Formula  Symmetry  Case  experiment  Theory  Result
GaAu5  R32  under biaxial strain of -1% in the (11-20) plane  -  MACE-MPA-0 (machine-learned potential)  energy relative to the unstrained cell 0.390 meV/atom; mean in-plane stress, positive in tension -0.372 GPa
RuNi2Ge6  P-3m1  -  -  PET-OMat-S (machine-learned potential)  elastic constant C44 30.16 GPa; Poisson's ratio (Hill average) 0.391; longitudinal speed of sound in a polycrystal 4.456 km/s; transverse speed of sound in a polycrystal 1.887 km/s; elastic Debye temperature 250.8 K
yttrium niobate (YNbO4)  I-4m2  -  YNbO4 (C2/c): optical gap = 4.4 eV (at an unstated temperature, from Tauc plots of transmittance, on a single crystal)  DFT (PBE)  calculated band gap 1.91 eV
potassium iodide (KI)  -  atomically thin sheet  -  DFT (PBE)  ionization energy 5.78 eV
WNb3O8  P2/m  -  -  SCAN  density of states within about 0.4 eV of the Fermi level 0.409 states/eV per atom
Al12CuAgIr2  P3m1  -  -  DFT (PBEsol)  density of states within about 0.4 eV of the Fermi level 0.279 states/eV per atom
Ta3W2N5  Amm2  -  -  DFT (PBEsol)  formation energy -0.94 eV per atom
AlGa3N4  Cm  -  Al0.25Ga0.75N (alloy, amorphous): optical gap = 4.1 eV (film, from transmission cutoff near 300 nm, UV-visible transmission)  SCAN  calculated band gap 2.80 eV
CeScSi-type TiGdGe  -  -3% biaxial (001) strain at constant perpendicular cell length  -  DFT (PBEsol)  mean distance to the nearest neighbour 2.754 Å; shortest distance from Gd to its first shell of neighbours 2.890 Å; longest distance from Gd to its first shell of neighbours 3.529 Å
Ti7HfSi8  Pm  -  -  PET-MAD-S 1.6 (machine-learned potential)  shear modulus (Hill average) 94.45 GPa; Young's modulus (Hill average) 230.7 GPa; Poisson's ratio (Hill average) 0.221; longitudinal speed of sound in a polycrystal 7.214 km/s; transverse speed of sound in a polycrystal 4.315 km/s; elastic Debye temperature 575.1 K
Fe  Im-3m  spins alternating (001) planes  Fe (Im-3m): saturation moment per atom = 2.22 μB (bulk)  DFT (PBEsol)  magnetic moment 0.00 μB per atom
Mo  Im-3m  -  volume = 15.57 Å³/atom (diffraction)  rSCAN  volume 15.7 Å³ per atom